DFT results

Experimentally, bulk HfO2 (P21/c) has a band gap of 5.9 eV. The (010) surface of monoclinic HfO2 in P21/c (5.2 Å film) was studied in HSE06@PBE, where its calculated energy gap equals 3.4 eV.
ZrTiSi2 in P21/m was studied in PET-OMAD-S (machine-learned potential) (remark: without LO-TO splitting), where its ω_max(Γ) equals 421 1/cm.
Experiment gives ZrO2 (phase not stated) a formation enthalpy of -1097 kJ/mol, or -3.79 eV/atom (298 K). Within SevenNet-0+D3(BJ) (machine-learned potential), ferroelectric orthorhombic ZrO2 is found to have an enthalpy of formation of -3.4 eV atom⁻¹.
Within DFT (PBEsol), the Ni_Si defect in C11b WSi2 (biaxial ε∥ = -3.6% on (001), 25% Ni) is found to have an a of 3.089 Å, a length of lattice vector c of 8.167 Å, a mean dopant-site bond length (CN = 10) of 2.602 Å and a volumetric strain based on volume per atom of 2.838 %.
the rhombohedral ordered Ga0.4Al0.6As(11-20) surface in R3m (4.1-Å-thick slab) was studied in DFT (LDA) (remark: doubtful: it includes the strain energy of another functional's geometry), where its surface energy per unit area equals 0.7 J/m^2.
The S_N defect in tetragonal TiNbN2 in I4_1/amd (25% S doping) was studied in DFT (PBEsol), where its length of lattice vector c equals 8.367 Å, its mean dopant-site bond length (CN = 6) equals 2.485 Å and its volumetric strain based on volume per atom equals 20.39 %.
the monoclinic NaLiTi2O4(010) surface in C2/m (7.3-Å-thick slab) was studied in DFT (LDA) (remark: doubtful: it includes the strain energy of another functional's geometry), where its surface energy per unit area equals 1.7 J/m^2.
In substituting for Ge in rhombohedral CsGeBr3 in R3m (1 in 7) was studied in PET-OMAD-S (machine-learned potential), where its energy of substitution equals -0.3 eV.